| Crystal | Symmetry | Case | Theory | Remark | Result | expt. |
|---|---|---|---|---|---|---|
| triclinic K2LiInBr2Cl4 | P1, No. 1 | - | r2SCAN0 | - | theoretical smallest direct gap 5.615 eV | - |
| C3BrN | P21/m | - | DFT (LDA) | doubtful: it relaxed to a cell whose proportions differ from the given one's by over 8% | theoretical smallest direct gap 3.101 eV | - |
| rhombohedral CdZn3Se2Te2 | R3m, No. 160 | +2.25% axial strain along [11-20] at fixed cross-section | DSH | - | theoretical smallest direct gap 1.148 eV | - |
| orthorhombic InNbO4 | Cmmm, No. 65 | - | SCAN | - | theoretical smallest direct gap 2.624 eV | - |
| cubic AlNbO4 | F-43m, No. 216 | - | DSH | - | theoretical smallest direct gap 9.409 eV | - |
| KAgC2 | P4/mmm | - | HISS | - | theoretical smallest direct gap 4.011 eV | - |
| KTlI2 | R3m | +4.5% uniaxial strain along [11-20], other dimensions held | DD-RSH-CAM | - | theoretical smallest direct gap 4.597 eV | - |
| cubic BaF2 | Fm-3m | +1.6% biaxial strain in the (110) plane | hybrid DFT (HSE06) | - | theoretical smallest direct gap 8.777 eV | unstrained BaF2 (fluorite, Fm-3m): smallest direct gap 11.0 eV (single crystal, Γ15-Γ1 interband transition, above exciton peak, reflection spectra) |
| monoclinic SO3 | P21/c, No. 14 | +2% biaxial strain parallel to (010) | PBE0-1/3 | - | theoretical smallest direct gap 9.326 eV | - |
| 1T-HfS2 | - | - | QSGW | - | theoretical smallest direct gap 3.161 eV | - |
| monoclinic Ba4Zn2Sb3P | Cm, No. 8 | - | PBEsol0 | - | theoretical smallest direct gap 1.669 eV | - |
| rhombohedral Ba2CuO2F | R-3m, No. 166 | - | DD-RSH-CAM | - | theoretical smallest direct gap 5.479 eV | - |
| wurtzite CdO | - | +4.5% biaxial strain parallel to (10-10) | HISS | - | theoretical smallest direct gap 1.790 eV; energy relative to the unstrained cell 22.12 meV/atom; mean in-plane stress, positive in tension 5.178 GPa | CdO (Fm-3m): smallest direct gap 2.26 eV (polycrystal, optical, degenerate n-type, annealed at 900 C, Burstein shifted, photocurrent spectroscopy) |
| orthorhombic Cs2Sn2Cl5I | Amm2, No. 38 | +2% biaxial strain parallel to (001) | hybrid DFT (HSE06) | - | theoretical smallest direct gap 2.108 eV; energy relative to the unstrained cell 4.172 meV/atom; mean in-plane stress, positive in tension 0.824 GPa | - |
| tetragonal GaAlN2 | P4/mmm, No. 123 | +3% axial strain along [100] at fixed cross-section | SCAN0 | - | theoretical smallest direct gap 4.070 eV | - |
| Rb2PdOSe | Imm2 | - | LAK | - | theoretical smallest direct gap 1.861 eV | - |
| orthorhombic Y2GeO5 | Cmc21, No. 36 | in the Bi2GeO5 lattice | LC-ωPBE | - | theoretical smallest direct gap 9.785 eV | - |
| rhombohedral Ca2Zn5O7 | R3m, No. 160 | - | hybrid DFT (HSE06) | - | theoretical smallest direct gap 2.480 eV | - |
| Ge3Si | P3m1 | -2% biaxial strain in the (0001) plane | N12-SX | - | theoretical smallest direct gap 1.058 eV | - |
| rhombohedral RbYSe2 | R-3m, No. 166 | in the RbScSe2 lattice | DD-PBE0 | - | theoretical smallest direct gap 3.442 eV | - |
| orthorhombic LaGaO3 | Pnma | +2.4% shear strain between [100] and [010] | DFT (r2SCAN) | - | theoretical smallest direct gap 4.453 eV | unstrained LaGaO3 (Pnma): band gap 4.4 eV |
| Cs2H2FCl3 | Fmm2 | - | ωB97X | - | theoretical smallest direct gap 10.45 eV | - |
| monoclinic Sb2AsS2 | C2/m, No. 12 | at a pressure of 1 GPa | HSE12s+SOC | - | theoretical smallest direct gap 0.629 eV | - |
| marcasite FeTe2 | Pnnm, No. 58 | - | DFT-PBEsol | doubtful: the gap is so narrow that the bands may be crossed or inverted | theoretical smallest direct gap 0.622 eV | - |